Simulation summary

MgGeP₂ in No. 122 was studied in r2SCAN, where its Fröhlich coupling constant α_h equals 0.27 and its Frohlich parameter (electron) equals 0.26.
Electrons in Ba3P3N7 in P2/c was studied in HSE06 + SOC, where its 900 K Seebeck coefficient when doped to 1e+18 carriers per cubic centimeter equals -751 μV K⁻¹, its 900 K Seebeck coefficient when doped to 1e+19 carriers per cubic centimeter equals -553 μV K⁻¹, its 900 K Seebeck coefficient when doped to 1e+20 carriers per cubic centimeter equals -354 μV K⁻¹ and its 900 K Seebeck coefficient when doped to 1e+21 carriers per cubic centimeter equals -155 μV K⁻¹.
murdochite-type Mg₆MnO₈ was studied in PBEsol+U, where its max. polar LO freq. equals 690 cm⁻¹.
Within r2SCAN, CuMoO₄-III is found to have an rms vibrational amplitude of Cu in the a direction at 298 K of 0.088 angstrom, an RMS atomic displacement (Cu, b axis, 298 K) of 0.081 angstrom, a √⟨u_c²⟩ of Cu at 298 K of 0.102 angstrom, an rms vibrational amplitude of Mo in the a direction at 298 K of 0.068 angstrom, an RMS atomic displacement (Mo, b axis, 298 K) of 0.070 angstrom and a √⟨u_c²⟩ of Mo at 298 K of 0.077 angstrom.
Within r2SCAN, the sodium silver arsenide Na₂AgAs in No. 63 is found to have a powder d_eff of 0.00 pm/V and a largest second-harmonic generation d coefficient for all-parallel polarisations of 0.00 pm/V.
Within r²SCAN + SOC, hole carriers in silver tin selenide Ag₂SnSe₃ in No. 44 (remark: The undoped crystal's own electrons and holes change the coefficient by 10 μV/K or more up to 10²⁰ per cm³ at 300 K, up to 10²⁰ at 600 K and up to 10²⁰ at 900 K, and the second set's often at heavier doping and lower temperature too. Those values, of which some even have their sign reversed, hang on the overlap, and on giving electrons and holes the same relaxation time. r2SCAN can close a real gap) is found to have a largest ratio of power factor to scattering time at 300 K of 8.5 ×10¹⁰ W/(m K² s), a largest ratio of power factor to scattering time at 600 K of 14 ×10¹⁰ W/(m K² s) and a largest ratio of power factor to scattering time at 900 K of 17 ×10¹⁰ W/(m K² s).
Within HSE06, AgCuZrS3 in Cmcm is found to have a clamped-ion dielectric permittivity ε(∞) of 8.93, a refraction index of 2.99, a refractive index anisotropy (Δn) of 0.459, a normal-incidence reflectance below the band gap of 0.249 and an electronic polarizability of 19.4 Å³ per formula unit.
Within r2SCAN, Mg₂CdSeS₂ in No. 36 is found to have a conduction band edge slope dE_c/dT at 300 K with fixed lattice parameters of -0.34 meV/K, a conduction band edge shift due to zero-point motion in a fixed cell of -60 meV and a CB edge energy shift ΔE_c at 300 K excluding lattice expansion of -133 meV.
Within HSE06 + SOC, Ba2Sr2P2O in I4/mmm is found to have a conductivity-to-relaxation-time ratio (undoped, a direction, 600 K) of 4.3e-05 ×10¹⁸ per Ω m s, a conductivity-to-relaxation-time ratio (undoped, a direction, 900 K) of 0.0041 ×10¹⁸ per Ω m s, an intrinsic c-axis conductivity normalised by the relaxation time τ at 600 K of 9.4e-06 ×10¹⁸ per Ω m s and an intrinsic c-axis conductivity normalised by the relaxation time τ at 900 K of 0.00088 ×10¹⁸ per Ω m s.
Within r2SCAN, the lead zirconium titanium oxide Pb₂ZrTiO₆ in No. 160 (remark: has imaginary modes) is found to have a clamped-ion dielectric permittivity ε(∞) of 6.11, an ionic dielectric constant ε_ion of 118, a refraction index of 2.47, a refractive index anisotropy (Δn) of 0.094, a normal-incidence reflectance below the band gap of 0.180 and an electronic polarizability of 20.3 Å³ per formula unit. Experiment gives PbZr0.5Ti0.5O3 (alloy, P4mm) a refractive index of 2.54 (film, ellipsometry at 633 nm). Experiment gives PbZr0.5Ti0.5O3 (perovskite, P4mm) an electronic permittivity of 5.64 (film, spectroscopic ellipsometry).
the praseodymium erbium sulfide PrEr₃S₆ in No. 11 was studied in r2SCAN, where its clamped-ion dielectric permittivity ε(∞) equals 6.34, its ionic dielectric constant ε_ion equals 9.08, its refraction index equals 2.52, its refractive index anisotropy (Δn) equals 0.039, its normal-incidence reflectance below the band gap equals 0.186 and its electronic polarizability equals 35.6 Å³ per formula unit.
Within r²SCAN+rVV10, ordered GeSe₀.₅S₀.₅ in No. 160 is found to have a heat capacity per unit mass at constant volume and 298 K of 0.366 kJ/(kg K).